- trigonal MnFe2 (P-3m1): MEAM (force field) GH 78.56 GPa, aggregate Young's modulus Y (VRH) 201.5 GPa, elastic tensor component C11 273.5 GPa, elastic tensor component C12 96.53 GPa, elastic tensor component C13 84.85 GPa, elastic tensor component C33 313.1 GPa
- FeCo2Pd5 (Pm): MACE-MPA-0 (machine-learned potential) GH 61.54 GPa, aggregate Young's modulus Y (VRH) 164.7 GPa, largest normal-mode wavenumber at the simulation cell's Brillouin-zone center 236.8 cm^-1
- zinc-blende indium phosphide: PBE GH 31.38 GPa, aggregate Young's modulus Y (VRH) 80.10 GPa, elastic tensor component C11 87.07 GPa, elastic tensor component C12 45.90 GPa, elastic tensor component C44 41.63 GPa, ν (Hill average) 0.276; vs experiment: shear modulus = 33 GPa, Young's modulus = 93.8 GPa (zincblende, isotropic polycrystal average), C11 = 102.2 GPa (zinc blende, 300 K), C12 = 56.1 GPa, C44 = 46 GPa (cubic ZnS structure), Poisson's ratio = 0.37 (zincblende, single crystal, 300 K, stress and strain within (111) plane, derived from measured elastic constants, ultrasound velocity)
- monoclinic ordered Mg0.5Cd0.5I2 (C2/m): PBE+D3(BJ) GH 9.57 GPa, aggregate Young's modulus Y (VRH) 24.30 GPa, ν (Hill average) 0.270
- BiSbTe3 (P2/m): LDA GH 26.33 GPa, aggregate Young's modulus Y (VRH) 65.84 GPa, ν (Hill average) 0.250
- monoclinic CoIrNi2Si8 (C2/m): PET-OMat-S (machine-learned potential) GH 41.24 GPa, aggregate Young's modulus Y (VRH) 114.1 GPa, largest normal-mode wavenumber at the simulation cell's Brillouin-zone center 395.9 cm^-1, alloy formation enthalpy from the R-3m parent compounds CoNiSi4 and IrNiSi4 1.413 meV atom⁻¹, ν (Hill average) 0.383, longitudinal wave velocity of the polycrystalline aggregate 6.033 km/s
- Fe2TeSO8F2 (C2): SevenNet-0 (machine-learned potential) (remark: not the ground state) GH 29.06 GPa, aggregate Young's modulus Y (VRH) 71.65 GPa, largest normal-mode wavenumber at the simulation cell's Brillouin-zone center 1013 cm^-1, alloy formation enthalpy from the C2/c parent compounds FeTeO4F and FeSO4F 16.75 meV atom⁻¹, ν (Hill average) 0.233, longitudinal wave velocity of the polycrystalline aggregate 4.668 km/s
- MgZnCd4O6 (Cm): SevenNet-l3i5 (machine-learned potential) GH 25.65 GPa, aggregate Young's modulus Y (VRH) 71.07 GPa, largest normal-mode wavenumber at the simulation cell's Brillouin-zone center 505.5 cm^-1, alloy formation enthalpy from the P31m parent compounds Mg5ZnO6 and ZnCd5O6 -1.481 meV atom⁻¹, ν (Hill average) 0.385, longitudinal wave velocity of the polycrystalline aggregate 4.896 km/s
- Li2TaNbO6 (R3): PBEsol GH 76.83 GPa, aggregate Young's modulus Y (VRH) 190.2 GPa, alloy formation enthalpy from the R3c parent compounds LiTaO3 and LiNbO3 1.660 meV atom⁻¹, ν (Hill average) 0.238, longitudinal wave velocity of the polycrystalline aggregate 6.070 km/s, polycrystalline shear wave velocity 3.559 km/s
- tetragonal CuPt (P4/mmm): PBEsol GH 70.67 GPa, aggregate Young's modulus Y (VRH) 192.0 GPa, ν (Hill average) 0.358, longitudinal wave velocity of the polycrystalline aggregate 4.447 km/s, polycrystalline shear wave velocity 2.090 km/s, elastic-constant Debye temperature TD 295.8 K; vs experiment: CuPt (R-3m): Debye temperature = 313.6 K (calorimetric, specific heat below 30 K)
- rhombohedral Mg4Sn3SiN8 (R3m): PET-OMAD-S (machine-learned potential) GH 62.87 GPa, aggregate Young's modulus Y (VRH) 162.1 GPa, elastic tensor component C11 240.1 GPa, elastic tensor component C12 91.20 GPa, elastic tensor component C13 62.97 GPa, elastic tensor component C33 240.1 GPa
- orthorhombic InGaAlAs3 (Imm2): PET-OMAD-S+D3(BJ) (machine-learned potential) GH 30.35 GPa, aggregate Young's modulus Y (VRH) 78.99 GPa, ν (Hill average) 0.301, empirically predicted hardness HV 4.583 GPa, longitudinal wave velocity of the polycrystalline aggregate 4.585 km/s, polycrystalline shear wave velocity 2.445 km/s
- trigonal In2Ga4As5Sb (P3m1): PET-OMat-S (machine-learned potential) GH 27.59 GPa, aggregate Young's modulus Y (VRH) 69.91 GPa, elastic tensor component C11 86.33 GPa, elastic tensor component C12 29.37 GPa, elastic tensor component C13 28.58 GPa, elastic tensor component C33 106.3 GPa
- cubic ordered GaAs0.75P0.25 (P-43m): GFN1-xTB (tight binding) GH 29.40 GPa, aggregate Young's modulus Y (VRH) 75.93 GPa, largest normal-mode wavenumber at the simulation cell's Brillouin-zone center 289.3 cm^-1, alloy formation enthalpy from the F-43m parent compounds GaAs and GaP -14.63 meV atom⁻¹, ν (Hill average) 0.291, empirically predicted hardness HV 4.439 GPa
- rhombohedral BiSbSeTe2 (R3m): PET-MAD-S 1.6+D3(BJ) (machine-learned potential) GH 18.91 GPa, aggregate Young's modulus Y (VRH) 47.29 GPa, elastic tensor component C11 68.13 GPa, elastic tensor component C12 20.12 GPa, elastic tensor component C13 19.21 GPa, elastic tensor component C33 39.91 GPa
- cubic ordered In0.75Ga0.25N (P-43m): PBE GH 60.47 GPa, aggregate Young's modulus Y (VRH) 157.3 GPa, alloy formation enthalpy from the F-43m parent compounds InN and GaN 30.71 meV atom⁻¹, ν (Hill average) 0.301, empirically predicted hardness HV 9.131 GPa, longitudinal wave velocity of the polycrystalline aggregate 5.694 km/s
- monoclinic Cs3TlPb4Br12 (Pm): PET-OMAD-S (machine-learned potential) GH 6.54 GPa, aggregate Young's modulus Y (VRH) 17.17 GPa, largest normal-mode wavenumber at the simulation cell's Brillouin-zone center 143.3 cm^-1, ν (Hill average) 0.312, longitudinal wave velocity of the polycrystalline aggregate 2.072 km/s, polycrystalline shear wave velocity 1.083 km/s
- cubic VCoSi (F-43m): LDA GH 117.0 GPa, aggregate Young's modulus Y (VRH) 298.4 GPa, elastic tensor component C11 368.1 GPa, elastic tensor component C12 148.1 GPa
- In3GaAlP4As (Cm): PET-OMat-S+D3(BJ) (machine-learned potential) GH 35.19 GPa, aggregate Young's modulus Y (VRH) 90.27 GPa, largest normal-mode wavenumber at the simulation cell's Brillouin-zone center 423.1 cm^-1, alloy formation enthalpy from the Cm parent compounds Ga4AlP4As and In4AlP4As 6.508 meV atom⁻¹, ν (Hill average) 0.283, empirically predicted hardness HV 5.313 GPa
- monoclinic ZrSnS4 (P2/m): PET-OMat-S+D3(BJ) (machine-learned potential) GH 22.75 GPa, aggregate Young's modulus Y (VRH) 57.35 GPa
- trigonal ordered Mg0.5Zn0.5Se (P3m1): PET-OMat-S+D3(BJ) (machine-learned potential) GH 19.02 GPa, aggregate Young's modulus Y (VRH) 51.18 GPa, elastic tensor component C11 82.65 GPa, elastic tensor component C12 44.98 GPa, elastic tensor component C13 36.42 GPa, elastic tensor component C33 96.28 GPa
- TiNiGeSi (Pmn21): MACE-MPA-0 (machine-learned potential) GH 42.75 GPa, aggregate Young's modulus Y (VRH) 116.4 GPa
- cubic ordered In0.75Ga0.25Sb (P-43m): PBEsol (remark: doubtful) GH 14.69 GPa, aggregate Young's modulus Y (VRH) 39.72 GPa, largest normal-mode wavenumber at the simulation cell's Brillouin-zone center 187.6 cm^-1, ν (Hill average) 0.352, empirically predicted hardness HV 2.218 GPa, longitudinal wave velocity of the polycrystalline aggregate 3.376 km/s
- monoclinic HfZrTi2Si8 (Cm): SevenNet-l3i5 (machine-learned potential) GH 75.19 GPa, aggregate Young's modulus Y (VRH) 192.8 GPa, largest normal-mode wavenumber at the simulation cell's Brillouin-zone center 409.6 cm^-1, alloy formation enthalpy from the Amm2 parent compounds ZrTiSi4 and HfTiSi4 0.447 meV atom⁻¹